PBEsol run on Ni-Cu compound NiCu5 (space group Cmmm, #65), at 5 GPa finished: mean density of states in a window of roughly ±0.2 eV centred on E_F = 0.377 states/eV per atom, Hill-averaged shear modulus G_H = 71.38 GPa, Young's modulus (Voigt–Reuss–Hill average) = 191.7 GPa, Poisson's ratio from the Hill-averaged bulk and shear moduli = 0.343, polycrystalline longitudinal sound velocity = 5.571 km s⁻¹, transverse acoustic velocity v_T in polycrystalline form = 2.724 km s⁻¹
HSE06 run on Ba6SnSiO2 (space group P4/mmm, #123) finished: computed band gap = 0.0 eV
mBEEF run on LaMn2GeSi (space group I4mm, #107), spins alternating (100) planes finished: mean density of states in a window of roughly ±0.4 eV centred on E_F = 0.479 states/eV per atom, largest atomic spin magnetic moment = 3.451 μB
PBEsol run on Mn2NiZnC (space group P4/mmm), spins up-up-down finished: largest atomic spin magnetic moment = 1.995 μB, energy relative to the ferromagnetically initialized state = 21.23 meV per Mn atom, mean density of states in a window of roughly ±0.4 eV centred on E_F = 0.803 states/eV per atom, DOS spin polarization near E_F = -10.82 %
r²SCAN+rVV10 run on PbSnSe2 (space group Amm2), +2% uniaxial strain along [010] finished: average volume per atom = 28 Å³/atom
r²SCAN+rVV10 run on tungsten titanium molybdenum telluride (W2TiMoTe8) (space group P3m1, #156), -0.8% uniaxial strain along [1-100] finished: mean density of states in a window of roughly ±0.4 eV centred on E_F = 0.238 states/eV per atom, elastic strain energy = 0.603 meV/atom, uniaxial stress (tension positive) = -0.838 GPa
PBEsol run on CoMn2TaO6 (space group P1) finished: frequency of the lowest Γ-point optical mode (negative values denote imaginary frequencies) = 122.0 1/cm
PBEsol run on Cr8Co (space group I4/mmm) finished: average volume per atom = 11 Å³/atom
r²SCAN+rVV10 run on MoSnPtS6 (space group P3m1) finished: average volume per atom = 20 Å³/atom
PBEsol+SOC run on potassium yttrium sulfide (KYS2) (space group P6_3/mmc, #194) finished: computed band gap = 2.2 eV [experimental value: KYS2 (R-3m): optical gap = 4.01 eV (at room temperature, from photoluminescence excitation spectra, on an Eu-doped single crystal)]
HSE06 run on LaAsO4 (space group I4_1/amd, #141), -1% biaxial strain in the (001) plane finished: computed min. direct gap = 6.150 eV, elastic strain energy = 1.913 meV/atom, mean in-plane stress (negative in compression) = -1.837 GPa
PBEsol run on CaLaSe2 (space group P4/mmm), +0.75% biaxial strain in the (001) plane finished: mean density of states in a window of roughly ±0.2 eV centred on E_F = 0.351 states/eV per atom, ⟨v_F⟩ = 6.898 10⁵ m/s, elastic strain energy = 1.398 meV/atom, mean in-plane stress (negative in compression) = 1.251 GPa
HSE06 run on Cu3ZnTe4 (space group P-43m) finished: mean density of states in a window of roughly ±0.2 eV centred on E_F = 0.378 states/eV per atom
rigid-ion Morse (force field) run on Sr2TiSnO6 (space group Pmm2) (remark: doubtful) finished: average volume per atom = 13 Å³/atom
PBEsol run on U-Rh-Ga compound URhGa5 (space group P4/mmm, #123), +2.4% uniaxial strain along [100] finished: average volume per atom = 18 Å³/atom
HSE06 run on Sr-Mg-Al compound SrMgAl3 (space group I-4m2, #119) (remark: without LO-TO splitting) finished: maximum zone-center phonon frequency (no LO-TO splitting) = 354 1/cm
r²SCAN+D3(BJ) run on C14H12F12I2N2 (space group P-1), at 4 GPa (remark: without LO-TO splitting) finished: maximum zone-center phonon frequency (no LO-TO splitting) = 3194 1/cm
PBEsol run on Mn-Au compound MnAu5 (space group C2/m, #12) finished: net magnetization = 0.7 μB/atom
r²SCAN+D3(BJ) run on CuGaP2Se6 (space group P-31c, #163) finished: average volume per atom = 22 Å³/atom
evGW0@PBEsol run on lanthanum tantalum niobium oxide (La2TaNbO8) (space group P2, #3), +1.5% shear strain between [100] and [010] finished: computed min. direct gap = 6.054 eV
SevenNet-l3i5 (machine-learned potential) run on TiRh4Zn2Ge (space group I4mm) finished: average volume per atom = 14 Å³/atom
r²SCAN+D3(BJ) run on demicheleite-(Cl) (BiSCl) finished: average volume per atom = 26 Å³/atom [experimental value: volume = 25.79 Å³/atom (diffraction)]
r²SCAN+rVV10 run on ZrSPo (space group Pnma, #62) finished: average volume per atom = 28 Å³/atom
r2SCAN run on CaCu6Si2 (space group P4/mmm) finished: E_f = -0.2 eV/atom
PBEsol run on Pd2Co8Ni (space group C2/m) finished: mean density of states in a window of roughly ±0.4 eV centred on E_F = 1.046 states/eV per atom, DOS spin polarization near E_F = -64.84 %, largest atomic spin magnetic moment = 1.772 μB
SCAN run on magnesium cadmium sulfide (MgCdS2) (space group P4/mmm, #123), at 3 GPa finished: computed band gap = 0.6 eV
r²SCAN+D3(BJ) run on gallium selenide (Ga3Se4) (space group R-3m, #166) finished: mean density of states in a window of roughly ±0.2 eV centred on E_F = 0.162 states/eV per atom
HSE06 run on CaAgSb (space group Pnma) finished: computed min. direct gap = 0.888 eV, median optical transition energy = 3.382 eV
PBEsol run on copper mercury aluminum telluride (CuHgAlTe3) (space group Cm, #8) finished: frequency of the lowest Γ-point optical mode (negative values denote imaginary frequencies) = 30.75 1/cm
PBEsol run on cesium rubidium platinum hydride (CsRbPtH4) (space group I-4m2, #119) finished: C33 = 29.72 GPa, C44 = 6.49 GPa, Poisson's ratio from the Hill-averaged bulk and shear moduli = 0.323, polycrystalline longitudinal sound velocity = 2.205 km s⁻¹, transverse acoustic velocity v_T in polycrystalline form = 1.128 km s⁻¹, Debye temperature (elastic) = 134.5 K
vdW-DF run on L12 PtCu3, +2% biaxial strain in the (110) plane finished: mean density of states in a window of roughly ±0.2 eV centred on E_F = 0.382 states/eV per atom
LDA run on Tl4CdHgSi2Se8 (space group P-42m, #111) finished: directional harmonic mean hole mass ⟨1/m_h*⟩⁻¹ = 0.719 m_e